| compound | space group | system | method | result | observed |
|---|---|---|---|---|---|
| chalcopyrite CdSnAs2 | I-42d | - | r²SCAN+D3(BJ) | G<sub>Hill</sub> 25.70 GPa; Young's modulus E in the Hill approximation 67.22 GPa; stiffness matrix element C11 80.61 GPa; stiffness matrix element C12 47.25 GPa; stiffness matrix element C13 47.79 GPa; stiffness matrix element C33 78.64 GPa | Young's modulus = 75 GPa |
| Al1 Sb2 Tl1 | P-4m2 | lattice fixed to that of InAlSb<sub>2</sub> | MACE-MPA-0+D3(BJ) (machine-learned potential) | G<sub>Hill</sub> 16.24 GPa; Young's modulus E in the Hill approximation 44.71 GPa; stiffness matrix element C11 88.40 GPa; stiffness matrix element C12 39.97 GPa; stiffness matrix element C13 53.31 GPa; stiffness matrix element C33 72.11 GPa | - |
| KHgCl3 | Pm-3m | - | LAK | G<sub>Hill</sub> 9.35 GPa; Young's modulus E in the Hill approximation 25.65 GPa; stiffness matrix element C11 54.14 GPa; stiffness matrix element C12 22.63 GPa; stiffness matrix element C44 6.50 GPa | - |
| wurtzite HgTe | P6<sub>3</sub>mc | - | DFT-r2SCAN | G<sub>Hill</sub> 13.37 GPa; Young's modulus E in the Hill approximation 36.06 GPa; stiffness matrix element C11 58.49 GPa; stiffness matrix element C12 33.73 GPa; stiffness matrix element C13 25.39 GPa; stiffness matrix element C33 70.80 GPa | HgTe (F-43m): shear modulus = 14.6 GPa (290 K, Hill average from single-crystal stiffnesses), Young's modulus = 39.4 GPa (290 K, Hill average from single-crystal stiffnesses) |
| As1 Ge1 Ni1 | F-43m | - | SevenNet-0 (machine-learned potential) | G<sub>Hill</sub> 16.09 GPa; Young's modulus E in the Hill approximation 46.09 GPa; stiffness matrix element C11 148.5 GPa; stiffness matrix element C12 97.00 GPa; stiffness matrix element C44 11.62 GPa; ν<sub>H</sub> 0.433 | - |
| zincblende GaSb | F-43m | - | DFT-PBEsol | G<sub>Hill</sub> 30.30 GPa; Young's modulus E in the Hill approximation 75.82 GPa; stiffness matrix element C11 79.62 GPa; stiffness matrix element C12 36.29 GPa; stiffness matrix element C44 37.95 GPa; ν<sub>H</sub> 0.251 | shear modulus = 35.4 GPa (zincblende, isotropic polycrystal average), Young's modulus = 88 GPa (zincblende, isotropic polycrystal average), C11 = 88.39 GPa (298 K, ultrasonic wave velocities), C12 = 40.2 GPa, C44 = 43.2 GPa (cubic), Poisson's ratio = 0.248 (isotropic average of measured elastic constants) |
| Nb2 O6 Pb1 Sr1 | P4/mmm | - | SevenNet-0 (machine-learned potential) | G<sub>Hill</sub> 59.14 GPa; Young's modulus E in the Hill approximation 158.9 GPa; ν<sub>H</sub> 0.343; polycrystalline longitudinal elastic wave velocity v<sub>l</sub> 5.961 km s⁻¹; transverse elastic wave velocity in the polycrystal 2.911 km s⁻¹; Debye temperature Θ<sub>D</sub> from the average sound velocity 406.7 K | - |
| Co1 Fe8 Ni3 | P-3m1 | - | EAM (force field) | G<sub>Hill</sub> 39.62 GPa; Young's modulus E in the Hill approximation 108.3 GPa; stiffness matrix element C11 240.7 GPa; stiffness matrix element C12 100.5 GPa; stiffness matrix element C13 67.14 GPa; stiffness matrix element C33 263.5 GPa | - |